| Crystal | Symmetry | Case | Functional | Remark | Volume [Å³/atom] | experiment |
|---|---|---|---|---|---|---|
| Sr₂HfMnO₆ | P4/mmm | uniaxial strain ∥ [001]: -3% | DFT (PBE) | not the ground state | 13 | - |
| cristobalite-type GeO₂ | P4₁2₁2 | - | DFT (r2SCAN) | - | 15 | GeO2 (P42/mnm): volume = 9.23 Å³/atom (diffraction) |